First-principles data

formula & space group & expt. & theory & remark & result \\
\hline
cubic Co$_{3}$O$_{6}$Sb$_{2}$ & I-43m, No. 217 & - & r2SCAN+U & - & calculated density 4.57 g/cm^3 \\
trigonal BiBr$_{6}$Cs$_{2}$Tl & P-3m1, No. 164 & - & r2SCAN+rVV10 & - & formation enthalpy -1.36 eV atom⁻¹ \\
rhombohedral BiF$_{6}$Rb$_{3}$ & R-3, No. 148 & - & DD-r2SCANH with spin-orbit coupling & - & computed band gap E$_{g}$ 8.43 eV \\
defect stannite zinc indium selenide & I-42m, No. 121 & - & r2SCAN+rVV10 & - & formation enthalpy -0.74 eV atom⁻¹ \\
triclinic F$_{2}$MoO$_{4}$V & P-1, No. 2 & - & r2SCAN+rVV10 & - & computed band gap E$_{g}$ 0.46 eV \\
Hf2TiB6 & P6/mmm & - & r2SCAN & - & calculated density 9.19 g/cm^3; decomposition energy (negative if stable) 11 meV per atom; crystal binding energy relative to isolated atoms 7.14 eV atom⁻¹; DOS at E$_{F}$ 0.11 per eV per atom \\
rhombohedral CoF$_{6}$Hf & R-3m, No. 166 & - & r2SCAN+U & - & V/N 16.4 Å3/atom \\
monoclinic BCoO$_{3}$ & P2$_{1}$/c, No. 14 & - & r2SCAN & - & V/N 7.7 Å3/atom \\
tetragonal Mn$_{3}$Ni$_{2}$Sb$_{2}$ & P-4m2, No. 115 & - & r2SCAN & - & V/N 15.9 Å3/atom \\
monoclinic MnO$_{7}$S$_{2}$ & C2, No. 5 & - & r2SCAN+U & - & V/N 13.0 Å3/atom \\
orthorhombic cobalt trifluoride (CoF$_{3}$) & Pnma, No. 62 & CoF3 (R-3c): volume = 12.09 Å³/atom (diffraction) & r2SCAN+U & - & V/N 12.3 Å3/atom \\
orthorhombic K$_{2}$LiO$_{6}$Os & Imm2, No. 44 & - & r2SCAN & - & V/N 13.1 Å3/atom \\
cubic CrGeLi & F-43m, No. 216 & - & PBE & - & V/N 17.2 Å3/atom \\
monoclinic BCuPbS$_{3}$ & C2/m, No. 12 & - & r2SCAN & - & computed band gap E$_{g}$ 1.61 eV \\
YCu5O8Cl & Immm & - & r2SCAN & - & magnetic moment per atom 0.00 μB/atom \\
tetragonal LiO$_{4}$PrTi & P4/nmm, No. 129 & - & HSE06 & 4f levels left out & computed band gap E$_{g}$ 4.07 eV \\